AlPO4 (I-4): theory against experiment

### Volume
| source | value | notes |
|---|---|---|
| expt. | 12.94 Å³/atom | diffraction |
| MACE-MPA-0 (machine-learned potential) | 16.38 Å³/atom | calculated |
| SevenNet-l3i5 (machine-learned potential) | 16.25 Å³/atom | calculated |
| DFT-PBEsol | 15.66 Å³/atom | calculated |
| PET-MAD-S 1.6 (machine-learned potential) | 15.45 Å³/atom | calculated |
| DFT (r2SCAN) | 15.39 Å³/atom | calculated |
| r2SCAN+rVV10 | 14.76 Å³/atom | calculated |
| PET-OMAD-S (machine-learned potential) | 15.79 Å³/atom | calculated |
| r2SCAN0 | 15.44 Å³/atom | calculated |
| PBE+D3 | 14.88 Å³/atom | calculated |
| DFT (LDA) | 14.42 Å³/atom | calculated |
| PET-OMat-S (machine-learned potential) | 16.09 Å³/atom | calculated |
| DFT-PBE | 16.02 Å³/atom | calculated |
| r2SCAN+D4 | 14.8 Å³/atom | calculated |
| SevenNet-l3i5+D3(BJ) (machine-learned potential) | 15.2 Å³/atom | calculated |

### Lattice constant a
| source | value | notes |
|---|---|---|
| expt. | 4.85 Å | diffraction |
| DFT (r2SCAN) | 5.008 Å | calculated |

### Lattice constant c
| source | value | notes |
|---|---|---|
| expt. | 6.6 Å | diffraction |
| DFT (r2SCAN) | 7.386 Å | calculated |